At the DFT (PBE) level, CoPd3Si4 in No. 6 (+2.4% biaxial strain in (001), no Poisson relaxation) (remark: doubtful: it includes the strain energy of another functional's geometry) shows an energy relative to the unstrained cell of -8.639 meV/atom. At the DFT (PBE) level, ZrMn6Al3As3 in P-6m2 (+4.5% biaxial strain in the (0001) plane, other dimensions held) shows a density of states within about 0.4 eV of the Fermi level of 0.540 states/eV per atom, a spin polarisation near the Fermi level of -8.73 % and a largest spin moment on one atom of 2.202 μB. According to DFT-LDA, SrFeO2 in No. 123 (ferromagnetic (110) sheets with alternating magnetization) (remark: doubtful) has a density of states within about 0.4 eV of the Fermi level of 0.925 states/eV per atom and an energy relative to the ferromagnetic start of 241.8 meV per Fe atom. Experiment gives unstrained GaN (F-43m) a highest zone-centre phonon of 552 cm⁻¹. According to PW91, zinc-blende gallium(III) nitride in No. 216 (+2.4% biaxial strain in (110), no Poisson relaxation) (remark: without LO-TO splitting) has a highest zone-center phonon frequency of 525 cm-1.